| crystal | symmetry | theory | volume [Å³ per atom] | observed |
|---|---|---|---|---|
| tetragonal Sr₂Au₇Zn intermetallic | #115 | r2SCAN | 22 | - |
| tetragonal ZrZnIn₂ intermetallic | #123 | r2SCAN | 20 | - |
| Sn2OF2 | C2/m | r²SCAN+rVV10 | 18 | volume 18.87 Å³/atom (diffraction) |
| monoclinic AsTeS₃ | #14 | r²SCAN+rVV10 | 26 | - |
| tetragonal NbCrIr₂ intermetallic | #123 | r2SCAN | 15 | - |
| orthorhombic Ba₆Ag₂In intermetallic | #71 | r2SCAN | 44 | - |
| C19H25NO8 | P1 | r²SCAN+rVV10 | 9 | - |
| orthorhombic Nb₃Mn₂Al₃ intermetallic | #71 | r2SCAN | 16 | - |